## orthorhombic palladium disulfide (space group Pbca)
rev-vdW-DF2 results
E_f: -0.32 eV per atom
measured: formation enthalpy = -19 kcal/mol

## niobium arsenide (Nb3As) (space group Pm-3n)
DFT-r2SCAN results
E_f: -0.43 eV per atom

## scandium telluride (Sc2Te) (space group Pnma), (100)-oriented surface
r2SCAN+rVV10 results
surface energy σ: 0.99 J/m2

## silver indium aluminum oxide (Ag2InAlO4) (space group P-3m1)
DFT-r2SCAN results
net spin moment: 0.00 Bohr magnetons per atom

## beryllium cobalt oxide (Be31CoO32) (space group Fmm2)
r2SCAN0 results
cell volume per atom: 7.1 A^3/atom

## NdCuS2 (space group P21/c)
r2SCAN+rVV10 results
E_f: -1.64 eV per atom

## hafnium sulfide (Hf2S3) (space group C2/m)
r2SCAN+rVV10 results
net spin moment: 0.00 Bohr magnetons per atom

## hafnium aluminum carbide (Hf4AlC3) (space group P63/mmc), (0001)-oriented surface
DFT-r2SCAN results
surface energy σ: 2.11 J/m2

## zinc indium tin phosphide (ZnIn2SnP4) (space group I-42m)
DFT-HSE06 results
calculated min. direct gap: 1.49 eV
mass per unit volume: 4.61 g/cm^3
formation energy ΔEcp relative to the most competing phases: 7 meV per atom

## eta-Ni2Nb3Si, (211)-oriented surface, NM calculation
DFT-r2SCAN results
surface energy σ: 2.64 J/m2

## BiSc3(BO3)4 (space group R32)
r2SCAN+rVV10 results
cell volume per atom: 10.9 A^3/atom

## Ta-V-W compound TaVW (space group Imma), (013)-oriented surface
DFT-r2SCAN results
surface energy σ: 3.32 J/m2

## cadmium zinc ruthenium selenide (Cd3Zn12RuSe16) (space group I-42m)
DFT-r2SCAN results
remark: the magnetic order is undecided
net spin moment: 0.06 Bohr magnetons per atom

## ilmenite iron titanium trioxide (space group R-3)
DFT-HSE06 results
cell volume per atom: 10.5 A^3/atom
measured: volume = 10.53 Å³/atom (diffraction)

## Gd-In compound Gd3In (space group Pm-3m)
DFT-r2SCAN results
E_f: -0.38 eV per atom

## Zr-Ir compound Zr5Ir3 (space group P6122), (10-10)-oriented surface
DFT-r2SCAN results
surface energy σ: 1.95 J/m2

## Ca-Ni-Ga compound CaNiGa2 (space group Cmcm), (041)-oriented surface, NM calculation
DFT-r2SCAN results
vacuum work function: 3.53 eV

## zirconium tantalum nitride (Zr3TaN4) (space group R-3m), (01-15)-oriented surface
DFT-r2SCAN results
surface energy σ: 1.71 J/m2

## Mn-Co-Ga compound Mn2CoGa (space group Imm2), (001)-oriented surface
BEEF-vdW, on RPBE's structures results
O adsorption energy (BEEF-vdW): -1.02 eV
N adsorption energy (BEEF-vdW): -1.00 eV
BEEF-vdW adsorption energy of N relative to that of O: 0.02 eV

## ErMoO4Br (space group P-1)
DFT-r2SCAN results
E_f: -2.66 eV per atom

## GaCuTeS (space group Cc)
DFT-r2SCAN results
cell volume per atom: 22.6 A^3/atom

## Ca3Ag2Cl8 (space group R-3m)
DFT-HSE06 results
calculated min. direct gap: 4.82 eV

## ZrB (space group Cmcm), (010) surface
RPBE results
DFT-RPBE adsorption energy E_ads of N: -2.47 eV

## ZnGaON (space group Pmc21)
mBJ results
calculated Eg (mBJ): 1.66 eV